Simulation summary

Calculations on PdPtGeSi (Pm) with DFT-PBE yield an average volume per atom of 16.1 A^3/atom.
With DFT-PBEsol, we obtain for ScVAl2Sb2 (F222) an average volume per atom of 18.6 A^3/atom.
With DFT-r2SCAN, we obtain for LiCuS (P63/mmc) an average volume per atom of 14.8 A^3/atom.
Calculations on diamond cubic silicon (Fd-3m) with SevenNet-0 (machine-learned potential) yield an average volume per atom of 20.4 A^3/atom. Experimentally, it has a volume of 20.02 Å³/atom (298 K, diffraction).
Calculations on NaLiCu2Hf4Se10 (Amm2) with DFT-PBE yield an average volume per atom of 24.3 A^3/atom.
Calculations on Cs4NCl (P-43m) with DFT-PBEsol yield an average volume per atom of 61.5 A^3/atom.
With PET-OMat-S (machine-learned potential), we obtain for Ta3Mo2WN6 (P3) an average volume per atom of 11.2 A^3/atom.
With MACE-MPA-0 (machine-learned potential), we obtain for MnSiSb2 (P3m1) (remark: doubtful: it relaxed to a cell whose proportions differ from the given one's by over 8%) an average volume per atom of 29.0 A^3/atom.
With DFT-r2SCAN, we obtain for In6PNAs2Sb2 (Cm) an average volume per atom of 27.4 A^3/atom.
With SevenNet-l3i5 (machine-learned potential), we obtain for Cu3Au-type LiAu3 an average volume per atom of 16.9 A^3/atom. In the lab, it shows a volume of 15.68 Å³/atom (diffraction).
Calculations on CaMgCdS3 (P-62m) with DFT-PBE yield an average volume per atom of 23.1 A^3/atom.
With SevenNet-0 (machine-learned potential), we obtain for titanium monoselenide (P63/mmc) an average volume per atom of 17.3 A^3/atom. In experiments on TiSe (P63/mmc), the volume is 17.06 Å³/atom (diffraction).
Calculations on MoGeSi (I4mm) with PET-OMAD-S (machine-learned potential) yield an average volume per atom of 14.0 A^3/atom.
Calculations on 3C-silicon carbide with PET-MAD-S 1.6 (machine-learned potential) yield an average volume per atom of 10.3 A^3/atom. As measured, it has a volume of 10.35 Å³/atom (diffraction).
With DFT-PBEsol, we obtain for RbKPtCl6 (F-43m) an average volume per atom of 26.1 A^3/atom.
Calculations on TiVO4 (Cmmm) with MACE-MPA-0 (machine-learned potential) yield an average volume per atom of 10.6 A^3/atom.
With DFT-PBEsol, we obtain for RbPb2AsBr2 (P-6m2) an average volume per atom of 32.5 A^3/atom.
Calculations on MgZn2O3 (P3m1) with SevenNet-l3i5 (machine-learned potential) yield an average volume per atom of 12.3 A^3/atom.
Calculations on GeSb2S2Te2 (R3m) with rev-vdW-DF2 yield an average volume per atom of 27.0 A^3/atom.
With PET-MAD-S 1.6 (machine-learned potential), we obtain for Sc6VTe2 (P-62m) an average volume per atom of 22.6 A^3/atom.
Calculations on luzonite-type InGa3As4 with GFN1-xTB (tight binding) yield an average volume per atom of 24.3 A^3/atom.
With PET-OMat-S (machine-learned potential), we obtain for Ta3NbW2C6 (P-62m) an average volume per atom of 11.2 A^3/atom.
Calculations on HgZnSSe (P3m1) with Stillinger-Weber (force field) yield an average volume per atom of 24.0 A^3/atom.
With DFT-PBEsol, we obtain for PdPt3S4 (Fmmm) an average volume per atom of 18.3 A^3/atom.
With rev-vdW-DF2, we obtain for SnGeBi2Sb2Te8 (C2/m) an average volume per atom of 32.5 A^3/atom.
Calculations on ruthenium (Fm-3m) with DFT-PBE yield an average volume per atom of 13.8 A^3/atom. Measurements on Ru (P63/mmc) find a volume of 13.57 Å³/atom (diffraction).
Calculations on Ag2CuSn (Pmn21) with DFT-PBE yield an average volume per atom of 17.9 A^3/atom.
With DFT-PBE, we obtain for Ti2Ni2PtSi (P21/m) an average volume per atom of 14.1 A^3/atom.
Calculations on O3-type sodium cobalt oxide with PET-OMat-S (machine-learned potential) yield an average volume per atom of 9.6 A^3/atom.
With DFT-PBE, we obtain for C2GeSi5 (Cm) an average volume per atom of 15.5 A^3/atom.
Calculations on Na2CdCl4 (Pbam) with SevenNet-l3i5 (machine-learned potential) yield an average volume per atom of 24.6 A^3/atom.
With PET-MAD-S 1.6+D3(BJ) (machine-learned potential), we obtain for Li5Cl3Br2 (R-3m) an average volume per atom of 17.7 A^3/atom.